Q: What does N12 give for orthorhombic intermetallic Ru$_{5}$Ga (Cmmm)?
A: The density of electronic states g(E) within roughly 0.2 eV on either side of the Fermi level is 1.266 states/eV per atom.

Task: estimate the DFT-LDA result for VCu3 (I4/mmm) (on the lattice of VNi3).
Answer: density of electronic states g(E) within roughly 0.2 eV on either side of the Fermi level 1.058 states/eV per atom, mean Fermi speed 2.034 10⁵ m/s and largest on-site spin moment 0.000 Bohr magnetons

Q: What does DFT (PBEsol) give for zinc-blende GaSb (F-43m)?
A: The average volume per atom is 28.5 Å³ per atom.

Q: What does rev-vdW-DF2 give for L12 Ir$_{3}$Ta (Pm$\bar{3}$m) (at 8 GPa)?
A: The average volume per atom is 14.5 Å³ per atom.
Measurements on Ir3Ta (Pm-3m) at ambient pressure find a volume of 14.67 Å³/atom (diffraction).

Q: What does hybrid DFT (HSE06) give for YBO2S (Cmc21)?
A: The highest zone-center phonon frequency of the computed cell is 1524 cm^-1.

Task: estimate the DFT (PBEsol) result for rhombohedral Zn$_{7}$S$_{3}$SeTe$_{3}$ (R3m) (remark: doubtful: the gap is so narrow that the bands may be inverted).
Answer: directional harmonic mean hole mass ⟨1/m$_{h}$*⟩⁻¹ 0.217 m_0

Q: What does MS-PBEl give for rhombohedral yttrium tin nitride YSnN$_{2}$ (R$\bar{3}$m)?
A: The density of electronic states g(E) within roughly 0.2 eV on either side of the Fermi level is 0.749 states/eV per atom and the mean Fermi speed is 2.773 10⁵ m/s.

Task: estimate the hybrid DFT (HSE06) result for rhombohedral manganese(II) metasilicate (R$\bar{3}$) (+1.6% biaxial strain in the (0001) plane) (remark: without LO-TO splitting).
Answer: maximum zone-center phonon frequency (no LO-TO splitting) 786 cm^-1

Q: What does EV93 give for monoclinic PbGe$_{2}$Br$_{6}$ (C2/m)?
A: The conduction-band effective mass is 0.48 m_0.

Q: What does SevenNet-l3i5 (machine-learned potential) give for tetragonal K$_{2}$NaOCl (P4/mbm) (remark: without LO-TO splitting)?
A: The maximum zone-center phonon frequency (no LO-TO splitting) is 431 cm^-1.

Q: What does MACE-MPA-0+D3(BJ) (machine-learned potential) give for orthorhombic strontium scandium silver telluride SrScAgTe$_{3}$ (Cmcm)?
A: The average volume per atom is 27.7 Å³ per atom.

Q: What does DFT (r2SCAN) give for orthorhombic Na$_{3}$HF$_{2}$ (Immm) (+1.6% uniaxial strain along [001], other dimensions held)?
A: The ε$_{s}$ is 5.9.